Calculated properties

1. Sr$_{2}$TeBr$_{2}$ (space group R$\bar{3}$m, No. 166): r²SCAN+D3(BJ) hole eff. mass (directional harmonic avg.) 0.753 mₑ
2. RbScTe2 (space group R-3m): r²SCAN ΔE$_{f}$ -1.48 eV/atom
3. MgLa$_{2}$Y (space group P4mm, No. 99), -0.8% isotropic strain within the (001) plane: r²SCAN cell volume per atom 32.7 Å³ per atom
4. body-centered tetragonal indium, +2% uniaxial strain parallel to [001]: HSE06 calculated energy band gap 0.00 eV [expt.: unstrained In (I4/mmm): band gap 0 eV (a metal, no gap)]
5. ScPt$_{2}$Ga$_{4}$ (space group R$\bar{3}$m, No. 166): PBEsol ΔE$_{f}$ -0.77 eV/atom
6. ScGeSe$_{3}$ (space group Cmc2$_{1}$, No. 36), +0.5% isotropic strain within the (010) plane: rev-vdW-DF2 electronic DOS in a window of about ±0.2 eV centered on the Fermi energy 0.277 states/eV per atom
7. InAl4AsSb4 (space group R3m): r²SCANh calculated direct gap E$_{g}$,dir 1.287 eV
8. CsSnF2Br (space group Cm), +1.5% uniaxial strain along [010]: PBEsol a 7.007 Å, unit cell dimension b 7.239 Å, lattice constant c 6.003 Å, crystallographic density D$_{x}$ 4.088 g/cc, mean nearest-neighbour distance 2.407 Å, shortest Sn–neighbor distance in the first coordination shell 2.059 Å
9. MgHg$_{2}$Cd$_{2}$S$_{5}$ (space group Imm2, No. 44): DD-PBE0 calculated direct gap E$_{g}$,dir 1.603 eV
10. Ca$_{5}$Cu (space group P4/mmm, No. 123): PBEsol electronic DOS in a window of about ±0.4 eV centered on the Fermi energy 1.058 states/eV per atom, maximum zone-centre phonon frequency ω$_{max}$ of the modelled cell 189.0 cm⁻¹
11. AgHg2GaTe4 (space group I-42m), -2.4% biaxial strain in the (001) plane: r²SCAN+D3(BJ)-ATM+SOC ΔE vs. the undeformed cell 5.122 meV/atom, average in-plane stress (tensile positive) -1.086 GPa
12. CrCu$_{3}$ (space group Fm$\bar{3}$m, No. 225): HSE06 (remark: not the ground state) cell volume per atom 13.2 Å³ per atom
13. ZrPdCu$_{4}$ (space group F$\bar{4}$3m, No. 216): EAM (force field) cell volume per atom 13.4 Å³ per atom
14. Rb$_{2}$K$_{2}$Au$_{4}$Se$_{3}$S (space group Imm2, No. 44): PBEsol ΔE$_{f}$ -0.68 eV/atom
15. InGa$_{3}$AlP$_{5}$ (space group R3m, No. 160): PBEsol cell volume per atom 21.2 Å³ per atom
16. BeZnTe$_{2}$ (space group Cm, No. 8): HSE06 calculated energy band gap 2.79 eV
17. vanadium monohydride (space group Cccm, No. 66): r²SCAN electronic DOS in a window of about ±0.2 eV centered on the Fermi energy 0.297 states/eV per atom, average v$_{F}$ 4.529 10⁵ m/s, intraband plasma frequency ω$_{p}$ (isotropic average) 4.960 eV, direction-averaged resistivity scaling figure of merit (ρ$_{0λ}$) 10.71 10⁻¹⁶ Ω m²
18. HfTa$_{2}$CN$_{2}$ (space group I4mm, No. 107): HSE06 electronic DOS in a window of about ±0.2 eV centered on the Fermi energy 0.226 states/eV per atom
19. RhAuSn$_{2}$ (space group P$\bar{3}$m1, No. 164): r²SCAN calculated energy band gap 0.00 eV
20. aluminum antimonate (space group Cmmm, No. 65): PBEsol cell volume per atom 10.3 Å³ per atom
21. BaZn$_{2}$Al (space group R$\bar{3}$m, No. 166): PBEsol direction-averaged resistivity scaling figure of merit (ρ$_{0λ}$) 12.74 10⁻¹⁶ Ω m², in-plane ρλ product 11.01 10⁻¹⁶ Ω m², out-of-plane (c-axis) ρλ product 18.62 10⁻¹⁶ Ω m², Hill-averaged Poisson ratio 0.289, longitudinal wave speed c$_{L}$ in a polycrystal 3.816 km/s, transverse elastic wave velocity in the polycrystal 2.080 km/s
22. MgAlGaO$_{4}$ (space group Imma, No. 74): LDA (remark: doubtful: it includes the strain energy of another functional's geometry) ΔE$_{f}$ -2.98 eV/atom
23. K4InI3Br2 (space group C2/m): PET-MAD-S 1.6+D3(BJ) (machine-learned potential) transverse elastic wave velocity in the polycrystal 1.447 km/s, Debye temperature from elastic constants 141.0 K
24. In2C3N6 (space group C2/m), +3% uniaxial strain along [100]: HSE06 a 13.89 Å, unit cell dimension b 3.583 Å, lattice constant c 5.206 Å, crystallographic density D$_{x}$ 4.485 g/cc, mean nearest-neighbour distance 1.380 Å, shortest C–neighbor distance in the first coordination shell 1.181 Å